DFT results

As measured, CaMg(CO3)2 (R-3) has a = 4.807, c = 16.003 Å (dolomite, natural crystal, Mg site 1% Ca). Calculations on dolomite (CaMg(CO3)2) with rVV10 yield a cell length a of 4.846 Å and a unit cell dimension c of 15.966 Å.
Experimentally, RbAuI3 (C2/m) has a volume of 40.85 Å³/atom (295 K, diffraction). Calculations on RbAuI3 (C2/m) with PBEsol yield a cell volume per atom of 39.1 Å3/atom.
When NiF2 (P42/mnm) is measured, a = 4.651, c = 3.084 Å (tetragonal). With MS2, we obtain for rutile NiF2 a cell length a of 4.659 Å and a unit cell dimension c of 3.066 Å.
Calculations on cubic GaSb with PET-OMat (a learned potential that was trained on PBE), at its own relaxed structure and not DFT's yield a cell volume per atom of 30.0 Å3/atom.
In experiments on CaSe (Fm-3m), a = 5.91 Å (host lattice for dilute Eu2+ doping). With RPBE, we obtain for rock salt CaSe a cell length a of 6.040 Å.
Experimentally, K3Ta2AsS11 (Cc) has an optical gap of 2.21 eV (powder, electronic absorption spectroscopy). Calculations on K3Ta2AsS11 (Cc) with r2SCAN+D4 yield a computed E_g (direct) of 2.20 eV.
Calculations on CeCu2Si2 (I4/mmm) with PBE yield an elastic stiffness constant C33 of 189 GPa, an elastic stiffness constant C44 of 91.9 GPa and an elastic stiffness constant C66 of 66.1 GPa.
Experimentally, RbF (Fm-3m) has a = 5.63 Å (NaCl structure, x-ray diffraction). With r2SCANh, we obtain for rock salt RbF a cell length a of 5.624 Å.
Experiment gives CoCO3 (R-3c) a = 4.66, c = 14.979 Å (calcite structure, powder, 300 K, energy-dispersive XRD). With RPBE, we obtain for CoCO3 (R-3c) a cell length a of 4.746 Å and a unit cell dimension c of 15.419 Å.
In the lab, InGaO3 (β-Ga2O3 type, C2/m) shows a band gap of 3.3 eV (approximate). Calculations on hexagonal InGaO3 (P63/mmc) (on the r2SCAN structure) with G0W0@r2SCAN, plus r2SCAN's shift by spin-orbit coupling yield a computed E_g (direct) of 3.94 eV.
With HSEsol, we obtain for aragonite CaCO3 (Pnma) a computed E_g (direct) of 6.18 eV.
Calculations on Heusler Co2MnGe with optB86b-vdW yield a cell volume per atom of 11.5 Å3/atom.
Experiment gives Ga2Se3 (Cc) a volume of 24.56 Å³/atom (diffraction). Calculations on monoclinic Ga2Se3 with r2SCANh yield a cell volume per atom of 25.1 Å3/atom.
With r2SCAN0, we obtain for EuIn2As2 (P6_3/mmc) a Eu spin magnetic moment m_s of 6.95 μ_B.
In the lab, BeI2 (phase not stated) shows a cohesive energy of 179.9 kcal/mol, or 2.6 eV per atom. With diffusion Monte Carlo, we obtain for BeI2 (I4_1/acd) (on the r2SCAN+rVV10 structure) a cohesive energy (E_c) of 2.73 eV/atom.
In the lab, YbVO4 (I41/amd) shows an optical gap of 3.79 eV (at an unstated temperature, by optical absorption, on a single crystal). Calculations on YbVO4 (I4_1/amd) with optB88-vdW yield a computed electronic band gap of 0.00 eV.
In experiments on Na2Te (Fm-3m), a = 7.32 Å (CaF2 type). Calculations on Na2Te (Fm-3m) with OFR2 yield a cell length a of 7.187 Å.
Calculations on MnWO4 (P2/c) with revPBE (remark: in its own antiferromagnetic order) yield a total magnetic moment per atom of 0.00 μB/atom.
Experimentally, ZrZn2 (Fd-3m) has a = 7.41 Å (cubic). With HSE06+D3, we obtain for C15 ZrZn2 (Fd-3m) a cell length a of 7.263 Å.
In the lab, Ba2SiO4 (Pnma) shows a volume of 15.84 Å³/atom (diffraction). With B3LYP, we obtain for orthorhombic Ba2SiO4 (Pnma) a cell volume per atom of 16.6 Å3/atom.
Calculations on spinel CdFe2O4 with r2SCAN+D4 (remark: in its own antiferromagnetic order) yield a total magnetic moment per atom of 0.00 μB/atom.
Calculations on ZrS3 (P21/m) with r2SCAN+rVV10 yield an ω_max(Γ) with LO-TO splitting of 533 1/cm.
When GeS2 (P21/c) is measured, the formation enthalpy is -125 kJ/mol, or -0.431 eV per atom (at 298 K, by fluorine bomb calorimetry). With BEEF-vdW, we obtain for layered monoclinic GeS2 an E_f of -0.34 eV/atom.
When NiS2 (Pa-3) is measured, the bulk modulus is 109 GPa (vaesite, linear P-V fit to 4 GPa, static compression). Calculations on pyrite-type NiS2 (Pa-3) with r2SCAN+D4 yield a B_0 of 98 GPa.